Simulation summary

compound  space group  case  functional  remark  result  observed
Zr3Fe4Si4  Immm  -  r2SCAN+rVV10  -  bulk modulus 155 GPa  -
cubic lead manganese selenide (Pb31MnSe32)  Pm-3m, No. 221  -  r2SCAN+rVV10  -  bulk modulus 55 GPa  -
Hf2MoPd  Fm-3m  interstitial O  DFT (r2SCAN)  -  binding energy of one added O atom 2.75 eV; volume that one added O atom takes up 8.1 Å³; change of the cell's net moment with one O atom added 0.00 μB  -
hexagonal ordered Hf0.25Ti0.75  P6_3/mmc, No. 194  -  DFT-PBEsol  -  shear modulus 45 GPa; Young's modulus 121 GPa  -
monoclinic Zr24P8H(201) slab  P2, No. 3  -  r2SCAN+rVV10  -  work function 3.58 eV  -
Li8TaNb7O24  R3  -  the study of doping limits (r2SCAN, against HSE06's band edges)  -  p-type doping limit above the valence-band top 2.29 eV; n-type doping limit below the conduction-band bottom 0.72 eV  -
monoclinic Ag3SbTe2S2  C2, No. 5  -  r2SCAN+rVV10  -  net moment 0.00 μB/atom  -
Zr3GaC  Cmcm  -  r2SCAN, with the LDA for the positron  -  positron lifetime in the perfect crystal 153 ps  -
rhombohedral neodymium boride (NdB)  R-3m, No. 166  -  r2SCAN+D4  -  shear modulus 26 GPa; Young's modulus 68 GPa  -
GaIrO4  Cmmm  -  DFT (r2SCAN)  -  largest atomic moment 0.70 μB; magnetisation 0.00 T; size of the spin polarisation at Fermi level 0.00 %; lead of parallel spins over the best other order -68 meV per magnetic atom  -
hexagonal cerium ruthenium boride (CeRu3B2)  P6/mmm, No. 191  -  DFT (r2SCAN)  -  density 9.79 g/cm³; energy above competing phases -23 meV/atom; cohesive energy 6.41 eV/atom; states at Fermi level 0.65 per eV per atom  -
rhombohedral Hf2CN  R-3m, No. 166  -  RPA on RPBE's orbitals, for r2SCAN+rVV10's lowest face  -  surface energy by the RPA 1.98 J/m²  -
tetragonal lanthanum scandium antimonide (LaScSb)  I4/mmm, No. 139  (001)-oriented surface  DFT (r2SCAN)  -  work function 2.18 eV  -
weberite-type Sm3TaO7(011) slab  C222_1, No. 20  -  DFT (r2SCAN)  -  surface energy 0.96 J/m2  -
monoclinic copper magnesium indium telluride (CuMgInTe3)  Cm, No. 8  -  the study of doping limits (r2SCAN+rVV10, against HSE06's band edges)  -  n-type doping limit below the conduction-band bottom 0.51 eV; p-type doping limit above the valence-band top 0.24 eV; lower doping limit 0.24 eV  -
In3Te2Se  I4/mmm  -  r2SCAN+rVV10  -  net moment 0.00 μB/atom  -
tetragonal lanthanum zinc silicide (La16ZnSi11)  P-4, No. 81  non-spin-polarized  DFT (r2SCAN)  -  density 5.30 g/cm³; cohesive energy 4.84 eV/atom; states at Fermi level 0.619 per eV per atom  -
monoclinic Cu2CdSnTe3S  Cm, No. 8  face: (2 2 1)  a search for surface states (r2SCAN)  a narrow gap among heavy atoms, without spin-orbit coupling  calculated part of the gap that surface states fill 0.00 eV; calculated reach of filled surface states into the gap 0.00 eV; calculated reach of empty surface states into the gap 0.00 eV  -
orthorhombic Cu6Al5 intermetallic  Cmmm, No. 65  (100)-oriented surface  DFT (r2SCAN)  -  surface energy 1.16 J/m2  -
trigonal calcium iron ruthenium oxide (Ca7FeRu16O48)  P-31m, No. 162  (0001)-oriented surface  DFT (r2SCAN)  may be polar  surface energy 1.01 J/m2  -
tetragonal Mg2SnSiP4  I-4, No. 82  -  r2SCAN+rVV10  -  bulk modulus 72 GPa  -
monoclinic barium zinc vanadium oxide (Ba2ZnV2O8)  P2_1/c, No. 14  -  DFT (r2SCAN)  -  volume 15.2 Å³/atom  volume 15.12 Å³/atom (diffraction)
tetragonal sodium indium aluminum sulfide (Na2InAlS4)  I-4, No. 82  (100)-oriented surface  DFT (r2SCAN)  -  adsorption energy of whole CH4 in r2SCAN -0.19 eV  -
hexagonal yttrium rhodium boride (YRh3B2)  P6/mmm, No. 191  -  r2SCAN+rVV10  -  energy of formation -0.77 eV/atom  -